Computed values

monoclinic YScCl2 (space group P2/m, no. 10), two-dimensional (2D) nanosheet, 1-layer | PBE+D3(BJ) | ΔE_f -1.5 eV/atom
monoclinic BiBr3 (space group C2/m, no. 12) | PBE+D4 (remark: doubtful: it includes the strain energy of another functional's geometry) | ΔE_f -1.0 eV/atom; vs experiment: BiBr3 (P21/c): formation enthalpy -276 kJ/mol, or -0.715 eV/atom (298 K)
GaAlO3 (space group R-3) | MS2 (remark: doubtful: it includes the strain energy of another functional's geometry) | ΔE_f -2.5 eV/atom
rhombohedral ScInO3 (space group R3c, no. 161) | GGA-PBEsol | ΔE_f -2.6 eV/atom
tetragonal AuGaAl (space group P4mm, no. 99) | GGA-PBEsol | ΔE_f -0.2 eV/atom
monoclinic YScTaNbO8 (space group P2, no. 3) | SevenNet-0 (machine-learned potential) | ΔE_f -3.2 eV/atom
monoclinic InGaO3 (space group Cm, no. 8) | GGA-PBE (remark: doubtful: it includes the strain energy of another functional's geometry) | ΔE_f -1.6 eV/atom
orthorhombic Li2CuO2 (space group Immm, no. 71) | MACE-MPA-0 (machine-learned potential) | ΔE_f -1.5 eV/atom; vs experiment: formation enthalpy -780.6 kJ/mol (powder, 298 K, HCl solution calorimetry at room temperature)
monoclinic Mo3S4SeTe (space group Cm, no. 8) | PBE+D3(BJ) | ΔE_f -0.8 eV/atom
rhombohedral SbI3 (space group R-3), sheet, 1 layer | r2SCAN+D3(BJ) | ΔE_f -0.6 eV/atom
monoclinic ordered CuHf1.5Zr0.5 (space group Cm, no. 8) | GGA-PBEsol | ΔE_f -0.1 eV/atom
monoclinic PdNiGeSi (space group P2_1/m, no. 11) | GGA-PBE (remark: doubtful: it includes the strain energy of another functional's geometry) | ΔE_f -0.4 eV/atom
rhombohedral HgSnCO (space group R3m, no. 160) | GGA-PBE | ΔE_f 0.1 eV/atom
monoclinic Na5InSe2S2 (space group P2_1, no. 4) | MACE-MPA-0 (machine-learned potential) | ΔE_f -1.0 eV/atom
Y3Al2InN6 (space group P3m1) | GGA-PBE (remark: doubtful: it includes the strain energy of another functional's geometry) | ΔE_f -1.0 eV/atom
monoclinic ordered In0.25Ga0.75Se (space group Cm, no. 8), two-dimensional (2D) nanosheet, 1-layer | rev-vdW-DF2 | ΔE_f -0.5 eV/atom